Computed values

TiNaTlF6 (space group F-43m, cubic); GGA-PBE; mass density: 4.175 g/cm3; avg. NN distance r_NN: 2.075 Å; lattice parameter along the a axis: 8.524 Å; mean distance between the thallium site and the 12 closest atoms: 3.023 Å
SnZnO2 (space group P4mm, tetragonal); PBE+D3(BJ); mass density: 5.374 g/cm3; avg. NN distance r_NN: 2.069 Å; lattice parameter along the a axis: 3.872 Å; unit-cell edge length c: 4.452 Å; mean distance between the zinc site and the 4 closest atoms: 2.017 Å
Sn3ZnS4 (space group P3m1); r²SCAN; mass density: 3.730 g/cm3; avg. NN distance r_NN: 2.521 Å; lattice parameter along the a axis: 3.787 Å; unit-cell edge length c: 19.71 Å; mean distance between the tin site and the 4 closest atoms: 2.910 Å
MoAl2 (space group P4/mmm, tetragonal); GGA-PBE; mass density: 4.324 g/cm3; avg. NN distance r_NN: 2.668 Å; lattice parameter along the a axis: 4.569 Å; unit-cell edge length c: 2.758 Å; mean distance between the molybdenum site and the 10 closest atoms: 2.686 Å
Ca2Zr2SSe5 (space group Amm2); GGA-PBE; mass density: 3.990 g/cm3; avg. NN distance r_NN: 2.681 Å; lattice parameter along the a axis: 6.355 Å; lattice constant b: 6.977 Å; unit-cell edge length c: 12.94 Å; mean distance between the calcium site and the 12 closest atoms: 3.637 Å
Ga5InS6 (space group Cm, monoclinic); r²SCAN+D3(BJ); mass density: 4.082 g/cm3; avg. NN distance r_NN: 2.340 Å; lattice parameter along the a axis: 6.280 Å; lattice constant b: 10.88 Å; unit-cell edge length c: 8.087 Å; conventional unit cell angle β: 105.0 deg
ilmenite AgSbO3; r²SCAN; mass density: 6.681 g/cm3; avg. NN distance r_NN: 2.071 Å; lattice parameter along the a axis: 5.341 Å; unit-cell edge length c: 16.76 Å; mean distance between the silver site and the 6 closest atoms: 2.536 Å [observed: a = 5.327 Å (powder, X-ray diffraction)]
Zr2Rh4AlAs (space group R-3m); r²SCAN; mass density: 9.120 g/cm3; avg. NN distance r_NN: 2.635 Å; lattice parameter along the a axis: 4.439 Å; unit-cell edge length c: 22.28 Å; mean distance between the arsenic site and the 14 closest atoms: 2.973 Å